Simulation summary

1. orthorhombic SrMg2Zr2O7 (Imm2, no. 44): DFT (PBEsol) hole mass (harmonic mean over directions) 1.634 m_e, shear modulus (Hill average) 71.96 GPa, Young's modulus (Hill average) 185.6 GPa, Poisson's ratio (Hill average) 0.289, longitudinal speed of sound in a polycrystal 7.153 km/s
2. tetragonal EuTi2Ir2 (I4/mmm, no. 139): PBEsol+U net moment 1.5 μB/atom
3. Pt3Al (Pm-3m), -2.25% uniaxial strain along [111], other dimensions held: MEAM (force field) lowest optical phonon at the zone centre (negative if imaginary) 134.3 cm⁻¹
4. hexagonal La2Ni3Ge (P-6m2, no. 187), -1% biaxial strain in the (0001) plane: HISS+SOC volume 20 Å³/atom
5. hexagonal Ti2NP (P63/mmc, no. 194): PET-OMat-S (machine-learned potential) bulk modulus 189 GPa
6. tetragonal AgGaSiSe4 (I-4, no. 82): MS1 volume 25 Å³/atom
7. tetragonal BeAg2SnTe4 (I-42m, no. 121): HSE06 hybrid DFT shear modulus (Hill average) 18.08 GPa, Young's modulus (Hill average) 47.77 GPa, elastic constant C11 58.12 GPa, elastic constant C12 38.39 GPa, elastic constant C13 35.65 GPa, elastic constant C33 64.31 GPa
8. Hf2WN3 (Immm): DFT (PBEsol) energy of formation -1.3 eV/atom
9. monoclinic KBaBO3 (C2/m, no. 12): r2SCAN meta-GGA lowest optical phonon at the zone centre (negative if imaginary) 67.00 cm⁻¹, mean electronic relative permittivity 2.960, long-wavelength refractive index (mean over directions) 1.721
10. wurtzite BP (P63mc), -3% biaxial strain in the (0001) plane: DFT (PBEsol) volume 11 Å³/atom; vs experiment: unstrained BP (F-43m): volume = 11.68 Å³/atom (diffraction)
11. L12 VRh3, +1.5% uniaxial strain along [111], other dimensions held: MACE-MPA-0 (machine-learned potential) energy relative to the unstrained cell 4.676 meV/atom, uniaxial stress, positive in tension 7.023 GPa
12. trigonal RaSr2Se3 (P-3m1, no. 164): vdW-DF2 (remark: without LO-TO splitting) top optical phonon 168 cm-1
13. rhombohedral Th2N2ClF (R3m, no. 160): r2SCAN meta-GGA mean electronic relative permittivity 4.789, long-wavelength refractive index (mean over directions) 2.188, birefringence (extraordinary less ordinary index) -0.229
14. SrNiAgGa (R3m): HSE06 hybrid DFT volume 22 Å³/atom
15. trigonal CuGaSe2 (P3m1, no. 156), on the lattice of CuInSe2: HLE17 density of states within about 0.2 eV of the Fermi level 0.182 states/eV per atom
16. tetragonal HfNb2N (P4/nmm, no. 129): PET-OMat-S (machine-learned potential) (remark: without LO-TO splitting) top optical phonon 518 cm-1